| Compound | Space group | Case | lab value | Functional | Remark | Result |
|---|---|---|---|---|---|---|
| ordered Hf0.75Zr0.25O2 | Cmmm | at 2.5 GPa | - | PBE0@PBE | - | calculated VBM–CBM gap 6.14 eV |
| Cu2InGaO4 | P-3m1 | - | - | SevenNet-l3i5 (machine-learned potential) | - | Hill-averaged shear modulus GH 43.36 GPa; Hill Young's modulus EH 117.9 GPa; elastic stiffness coefficient c11 176.1 GPa; elastic stiffness coefficient c12 89.27 GPa; elastic stiffness coefficient c13 106.0 GPa; elastic stiffness coefficient c33 396.4 GPa |
| Zr3HfO8 | I-42m | - | - | PBE | doubtful | directional harmonic mean hole mass ⟨1/mh*⟩⁻¹ 1.520 m_e |
| TiSiO4 | Cmmm | - | - | PBE | - | electron effective mass 0.81 m_e |
| SrCo2ZrO6 | P4/mmm | at 12 GPa | - | PET-MAD-S 1.6 (machine-learned potential) | - | cell volume per atom 9.6 A^3/atom |
| MnCoSn2 | P6/mmm | - | - | PBEsol | - | density 8.510 g/cm^3; nearest-neighbor distance averaged over all atoms 2.598 Å; unit-cell parameter a 5.269 Å; cell length c 8.553 Å; ⟨dNN⟩ (Mn site, 10-fold coordination) 2.651 Å |
| TeMoO6 | P4/mbm | - | - | LDA | doubtful: the gap is so narrow that the bands may be inverted | electron effective mass 0.17 m_e |
| Gd2Ru4In17 | I-42m | - | - | PBE+U | - | ΔEf -0.02 eV per atom |
| MnFe7 | Cmmm | +1% biaxial strain in the (010) plane | - | WC | - | N(E) within ~0.2 eV of EF 0.953 states/eV per atom; degree of spin polarisation around EF 44.96 %; largest local spin magnetic moment μ_spin 2.220 μ_B |
| Na2Mn2AsSb | P4mm | -1.5% biaxial strain in the (001) plane | - | PBEsol | - | net spin moment 0.00 Bohr magnetons per atom |
| alpha-CsPbI3 | Pm-3m | - | CsPbI3 (Pnma): formation enthalpy = -538.9 kJ/mol (solution calorimetry in DMSO) | r2SCAN | - | ΔEf -1.31 eV per atom |
| C-type Lu2Si2O7 | - | - | - | PBEsol | - | compression modulus 154 GPa |